Computed values

## calcite-type ZnCO₃
r2SCAN results
mean atomic volume: 9.3 Å^3/atom
measured: volume = 9.39 Å³/atom (diffraction)

## GaAl3N4 (P-43m), -2% biaxial strain in the (001) plane
r2SCAN results
mean atomic volume: 10.4 Å^3/atom

## K₃MoF₆ (Fm-3m), at 15 GPa
PBEsol results
mean atomic volume: 14.6 Å^3/atom

## TaWSe₂Te₂ (P3m1), -1.5% biaxial strain in the (0001) plane
PBE+D3(BJ) results
mean atomic volume: 22.0 Å^3/atom

## α-NiS (P6₃/mmc)
r2SCAN results
mean atomic volume: 13.2 Å^3/atom
measured: volume = 13.71 Å³/atom (300 K, diffraction)

## InGaAlN₃ (P3m1)
r2SCAN results
mean atomic volume: 12.4 Å^3/atom

## BAlAsSb (R3m)
PBEsol results
mean atomic volume: 20.6 Å^3/atom

## Au (Fm-3m), at 6 GPa
PW91 results
mean atomic volume: 17.5 Å^3/atom
measured: Au (Fm-3m) at ambient pressure: volume = 16.96 Å³/atom (diffraction)

## Ti₂Pt₂S₇Se (Cm)
PBE results
mean atomic volume: 20.2 Å^3/atom

## HfZr₂TiO₈ (C222)
MACE-MPA-0 (machine-learned potential) results
mean atomic volume: 14.0 Å^3/atom

## ZrMoO₄ (P2₁), +1.5% uniaxial strain along [001]
PBEsol results
mean atomic volume: 10.9 Å^3/atom

## ordered Ta₀.₅Nb₀.₅O₂ (Pmmm)
SevenNet-0 (machine-learned potential) results
mean atomic volume: 12.1 Å^3/atom

## Ta₄AsBr (P4mm)
MACE-MPA-0 (machine-learned potential) results
mean atomic volume: 22.0 Å^3/atom

## Mg₄Cd₃O₇ (R-3m)
SevenNet-l3i5 (machine-learned potential) results
mean atomic volume: 11.3 Å^3/atom

## Er₂Ni₄GaSi₃ (P4mm)
PBE results
mean atomic volume: 15.1 Å^3/atom

## Co₂Pt₂PdNi (C2/m), +1% biaxial strain in the (001) plane
PBE results
mean atomic volume: 13.5 Å^3/atom